Within PBEsol0, SiS$_{2}$ (silicon disulfide) [Pa$\bar{3}$] is found to have a calculated band gap of 0.57 eV. Within HSE06@PBE, the magnesium cadmium zinc sulfide Mg$_{3}$CdZn$_{4}$S$_{8}$ [Pm] is found to have a calculated band gap of 3.23 eV. A two-dimensional structure of ScGe$_{2}$SbS$_{5}$ (+1.5% biaxial strain in its plane) was studied in hybrid DFT (HSE06), where its calculated band gap equals 1.18 eV. the barium strontium hafnium oxide Ba$_{2}$SrHf$_{3}$O$_{9}$ [P$\bar{3}$m1] was studied in DFT (PBEsol), where its calculated band gap equals 3.50 eV. GeSiO$_{4}$ [P$\bar{4}$2$_{1}$m] (-1.2% biaxial strain in the (001) plane) was studied in HSE06@PBE, where its calculated band gap equals 5.12 eV. Within revPBE, InBP$_{2}$ [P$\bar{4}$m2] is found to have a calculated band gap of 0.28 eV. Within HSEsol, KLaInTaO$_{6}$ [P4mm] is found to have a calculated band gap of 2.96 eV. Within HSE06@PBE, the strontium zirconium tin oxide Sr$_{3}$ZrSn$_{2}$O$_{9}$ [Pmm2] is found to have a calculated band gap of 3.63 eV. Within GLLB-SC, tetragonal barium titanate (+1% uniaxial strain along [100]) is found to have a calculated band gap of 3.83 eV. Experimentally, BaTiO3 (P4mm) has a band gap of 3.2 eV (undoped). Within DFT (PBE), Pd$_{3}$AgAuIn intermetallic [P3m1] is found to have a calculated band gap of 0.00 eV. Within HSEsol, CuF$_{2}$ (copper(II) fluoride) [Pbca] is found to have a calculated band gap of 4.75 eV. the aluminum scandium nitride Al$_{2}$ScN$_{3}$ [P3m1] was studied in DFT (r2SCAN), where its calculated band gap equals 3.35 eV. the tantalum niobium oxide TaNbO$_{5}$ [I4mm] was studied in HSE06@PBE, where its calculated band gap equals 3.17 eV. RuCo$_{2}$Ni intermetallic [P4/mmm] was studied in SCAN, where its calculated band gap equals 0.00 eV. SnPbZrNbO$_{6}$ [P4mm] (at 5 GPa) was studied in DFT (LDA), where its calculated band gap equals 0.00 eV. Within AM05, Cs2Ge2Br3I3 [Pmmm] is found to have a calculated band gap of 0.51 eV. Within GW (G0W0 from PBE), the hafnium zirconium titanium sulfide Hf$_{2}$ZrTiS$_{8}$ [P2/m] (+4.5% uniaxial strain along [010], other dimensions held) is found to have a calculated band gap of 1.30 eV. Zr$_{2}$CN [R$\bar{3}$m] (on the lattice of Ti2CN) was studied in optB88-vdW, where its calculated band gap equals 0.00 eV. Within DFT (PBE), Mn$_{2}$CoNi intermetallic [Pmmm] (+2.25% biaxial strain in the (100) plane) is found to have a calculated band gap of 0.00 eV. the sodium bismuth zirconium oxide NaBiZr$_{2}$O$_{6}$ [R3] (-1% biaxial strain in the (10-10) plane) was studied in DFT (PBEsol), where its calculated band gap equals 3.11 eV. Within GW (G0W0 from PBE), the zirconium titanium oxide ZrTi$_{3}$O$_{8}$ [C2/m] (at 12 GPa) is found to have a calculated band gap of 3.56 eV. Within r²SCAN+rVV10, Ba$_{2}$NF [P$\bar{3}$m1] is found to have a calculated band gap of 1.79 eV. zinc-blende SiGe [F-43m] was studied in GFN1-xTB (tight binding), where its calculated band gap equals 0.34 eV. Measurements on Si0.5Ge0.5 (alloy, amorphous) find an optical gap of 1.43 eV (film, hydrogenated a-Si,Ge:H, about 50 at.% Ge, magnetron sputtered, Tauc plot). Within DFT (LDA), MnNiP$_{2}$S$_{6}$ [C2] (remark: doubtful: the gap is so narrow that the bands may be crossed or inverted) is found to have a calculated band gap of 0.11 eV. Al3GaN4 [P3m1] (at 3 GPa) was studied in DFT (LDA), where its calculated band gap equals 3.27 eV. In experiments on Al0.75Ga0.25N (alloy, wurtzite, P63mc), the band gap is 5.25 eV (film, 300 K, deep-UV photoluminescence). 2H-silicon carbide (started as wurtzite) was studied in r²SCAN+D3(BJ), where its calculated band gap equals 2.64 eV. As measured, it has a band gap of 3.3 eV (2H, 298 K, indirect, approximate). Na3SbO3 [I-43m] (at 6 GPa) was studied in HSE06@PBE, where its calculated band gap equals 4.06 eV. Within rev-vdW-DF2, the niobium tantalum carbide NbTaC$_{2}$ [R3m] is found to have a calculated band gap of 0.00 eV. Within HSE06@PBE, NaLiAsPN$_{4}$ [I$\bar{4}$] (+1.5% uniaxial strain along [001]) is found to have a calculated band gap of 5.45 eV. Within DFT (PBE), ScBN$_{2}$ [Cm] is found to have a calculated band gap of 0.00 eV. Within HSE06+D3(BJ), perovskite SrTaNO2 [I4/mcm] is found to have a calculated band gap of 2.08 eV. In experiments on SrTaNO2 (I4/mcm), the band gap is 2.1 eV (tetragonal perovskite, powder, diffuse reflectance). Bi$_{2}$Se$_{3}$ (bismuth selenide) [Pnma] (+2% biaxial strain in the (100) plane) was studied in DFT (LDA), where its calculated band gap equals 0.81 eV. Measurements on unstrained Bi2Se3 (trigonal layered, R-3m) find a band gap of 0.2 eV (optical measurement).